silver thiophosphate [Pmn2_1], +3.6% biaxial strain in the (001) plane / LDA / theoretical electronic band gap 0.89 eV [lab value: unstrained Ag3PS4 (Pmn21): optical gap 2.43 eV (at room temperature, by diffuse reflectance)]
B1 Fe1 Ni1 P1 [Pm], at 2 GPa / PBEsol / longest P–neighbour distance in the first coordination sphere 2.342 Å / volume strain ε_V -0.817 %
AuNiPdSn [P3m1], -3% biaxial strain in the (11-20) plane, other dimensions held / PBEsol (remark: doubtful) / total energy per atom referenced to zero strain 30.12 meV per atom
In1 N2 Ti1 [P4/mmm] / PET-OMat-S (machine-learned potential) / frequency of the lowest Γ-point optical mode (negative values denote imaginary frequencies) 42.26 1/cm
Nb2 O8 Ta1 V1 [P2/m], +2% uniaxial strain along [100] / PBE (remark: doubtful) / density of states within about 0.4 eV of the Fermi energy 0.568 states/eV per atom / spin polarisation of the electronic states near the Fermi level -3.27 % / largest atomic spin magnetic moment 0.197 μ_B / total energy per atom referenced to zero strain 1.951 meV per atom
Ruddlesden–Popper Sr3Co2O5Cl2, +1% biaxial strain in the (001) plane / PBEsol / theoretical electronic band gap 0.00 eV
Ge2 Sr1 Zn2 [I4/mmm], at 1.5 GPa / PBEsol / cell volume per atom 19.5 A^3/atom
O5 Sb1 Ta1 [Amm2] / PBE / volumetric mass density 6.421 g/cm³ / ⟨d_NN⟩ 1.943 Å / unit-cell parameter a 3.867 Å / b-axis length 3.893 Å / unit cell dimension c 13.15 Å / average Sb-site bond length (6 nearest neighbors) 1.999 Å
hexagonal lanthanum oxide [P-3m1] / SevenNet-l3i5+D3(BJ) (machine-learned potential) / cell volume per atom 16.2 A^3/atom [lab value: La2O3 (Ia-3): volume 18.62 Å³/atom (diffraction)]
Al1 Ga2 In1 O6 [R3] / MACE-MPA-0 (machine-learned potential) / Voigt–Reuss–Hill shear modulus 83.64 GPa / E_VRH 217.8 GPa / elastic tensor component C11 335.5 GPa / elastic tensor component C12 155.1 GPa / elastic tensor component C13 103.8 GPa / elastic tensor component C33 275.9 GPa
Mo1 Nb2 W1 [Pmm2], +1% biaxial strain in the (001) plane / PBEsol / theoretical electronic band gap 0.00 eV
Al6 Ga1 N7 [R3m], -1% biaxial strain in the (0001) plane / PBEsol / cell volume per atom 10.4 A^3/atom
In1 N3 Sc2 [P-3m1], at 1.5 GPa / PBEsol / conduction-band effective mass 0.51 mₑ
Ag2 Al3 Cu3 [C2/m], at 4 GPa / PBEsol / density of states within about 0.2 eV of the Fermi energy 0.221 states/eV per atom
Au1 Bi1 O2 [P3m1] / PBE / harmonic average of the effective mass of holes over crystal directions 1.050 mₑ
Al3 B1 Ga2 N6 [P3m1] / PBE / E_f -0.84 eV atom⁻¹